DFT results

Calculations on a Zn dopant on an Al site (Zn_Al) in trigonal AlGa₂N₄Sc in P3m1 (on 1 of 4 sublattice sites) with GGA-PBE yield a unit-cell edge length a of 3.273 Å, a c of 10.63 Å, a ⟨d⟩ from the doped site to its 4 NNs of 2.069 Å and a relative change in volume per atom of 1.138 %.
With r²SCAN, we obtain for a neutral Zr-on-Ti antisite (Zr_Ti) (site 1 of 2) in orthorhombic Si₈Ti₃Zr in Amm2 (pure-element reservoirs, 36-atom supercell) an E_f of -0.3 eV.
Calculations on a Si dopant on a P site (Si_P) (next to 6 Nb) in orthorhombic AsNb₂P₃Ta₂ in Pmm2 (doped with 8.33% silicon) with r²SCAN yield a unit-cell edge length a of 3.364 Å, a unit cell dimension b of 3.369 Å, a c of 11.51 Å, a ⟨d⟩ from the doped site to its 6 NNs of 2.577 Å and a relative change in volume per atom of 0.379 %.
With GGA-PBEsol, we obtain for monoclinic Cd₅SeTe₄ in Cm a conduction-band effective mass of 0.05 m_0.
With r²SCAN, we obtain for a (010)-oriented surface of monoclinic HNaO in P2₁/m (8.4 Å thick) an electron affinity χ of 1.2 eV.
Calculations on a (001)-oriented surface of scheelite-type O₄PbW (8.7 Å thick) with LDA yield an IP of 7.0 eV.
With GGA-PBEsol, we obtain for Fe4Ni in Fmmm a formation energy of 0.0 eV/atom.
With GGA-PBEsol, we obtain for a (0001)-oriented surface of C40 NbSi₂ in P6₂22 (8.8 Å thick) a N(E) within ~0.2 eV of E_F of 0.779 states/eV per atom.
With PET-MAD-S 1.6 (machine-learned potential), we obtain for a (100)-oriented surface of orthorhombic In₅P₂Sb₃ in Imm2 (6.6 Å thick) a specific surface energy of 0.6 J m⁻².
Calculations on a (112̄0)-oriented surface of hexagonal CNNb₂ in P6̄m2 (6.0 Å thick) with PET-OMAD-S (machine-learned potential) yield a specific surface energy of 2.7 J m⁻².
With MS2, we obtain for a (101̄0)-oriented surface of wurtzite AlP in P6₃mc (13.4 Å thick) an IP of 5.9 eV.
Calculations on HfZrSi2O8 in I-4m2 with r²SCAN (remark: doubtful: it includes the strain energy of another functional's geometry) yield a formation energy of -3.5 eV/atom.
Calculations on orthorhombic Si₂Sr in Pnma with HSE06 yield a calculated largest energy gap near the Fermi level of 0.980 eV and a calculated HOMO-LUMO gap of 0.980 eV. As measured, Si2Sr (Si2Sr type, P4332) has a band gap of 0.04 eV (thermal gap from carrier density at 180-300 K, Hall carrier density).
Calculations on Cd2SeTe in P3m1 with r²SCAN yield an average volume per atom of 32 Å^3/atom.
With GGA-PBE, we obtain for tetragonal AgSe₂Te in I4/mmm (remark: doubtful: it includes the strain energy of another functional's geometry) an enthalpy of mixing ΔH_mix from the Im3̄m end members AgTe₃ and AgSe₃ of -21.26 meV per atom.
With WC, we obtain for hexagonal MnPdSi in P6̄2m a net magnetic moment μ of 1.0 μB per atom.
With r²SCAN, we obtain for an O dopant on a N site (O_N) (site 4 of 4) in rhombohedral N₇Sc₆Y in R3̄m (doped with 14.3% oxygen) a N(E) within ~0.4 eV of E_F of 0.137 states/eV per atom.
Calculations on a (101̄1) slab of OTi (roughly 7 angstroms thick) with GGA-PBEsol yield a N(E) within ~0.2 eV of E_F of 0.545 states/eV per atom.
Calculations on a (110)-oriented surface of AsGa (8.0 Å thick) with revTPSS yield an electron affinity χ of 4.0 eV. Experiment gives it an electron affinity of 4.07 eV (single crystal, (110) face, photoelectric threshold minus gap).
With r²SCAN, we obtain for a sheet of TaVSn4S2Se10 (remark: doubtful) a work function of 5.8 eV.
With LDA, we obtain for a (100)-oriented surface of orthorhombic Al₂CoCu in Pmn2₁ (6.2 Å thick) a N(E) within ~0.2 eV of E_F of 0.698 states/eV per atom.
Calculations on cubic LiMnPd₂ in Fm3̄m with r²SCAN yield a N(E) within ~0.4 eV of E_F of 0.244 states/eV per atom, a DOS spin polarization near E_F of -8.42 % and a maximum spin magnetic moment on a single atom of 4.111 Bohr magnetons.
With GGA-PBEsol, we obtain for trigonal CuTiW in P3m1 a N(E) within ~0.4 eV of E_F of 1.085 states/eV per atom.
Calculations on a (110)-oriented surface of tetragonal S₂Sn in I4̄2d (9.7 Å thick) with MS2 yield a calculated E_g (direct) of 2.006 eV. In the lab, bulk S2Sn (CdI2 type, P-3m1) shows a smallest direct gap of 2.88 eV (single crystal, forbidden direct transitions, optical absorption).
With r²SCAN, we obtain for the (001) surface of Fe2TeO6 in P42/mnm (17.9 Å film) (remark: not the ground state) a work function of 5.5 eV.
With HSE06, we obtain for monoclinic HfO₈Ti₂Zr in Cm a calculated largest energy gap near the Fermi level of 4.355 eV and a calculated HOMO-LUMO gap of 4.355 eV.
With rVV10, we obtain for the (110) surface of Ru2GeSi in P4/mmm (6.3 Å film) a work function of 5.0 eV.
With PET-OMat-S (machine-learned potential), we obtain for a (0001)-oriented surface of Te-I (13.9 Å thick) a specific surface energy of 0.4 J m⁻².
With GGA-PBE, we obtain for Ni4Si3Ge in Pm an average volume per atom of 13 Å^3/atom.
Calculations on AlNbO4 in Pnc2 with HSEsol yield a calculated E_g (direct) of 4.863 eV.
Calculations on alpha-CuInSe₂ with HSE06 yield a calculated E_g (direct) of 0.773 eV. In experiments on it, the band gap is 0.92 eV (powder, diffuse reflectance).
With GGA-PBEsol, we obtain for beta-CSi (remark: doubtful) a mixing energy relative to C and Si in the Fd3̄m structure of -248.1 meV per atom.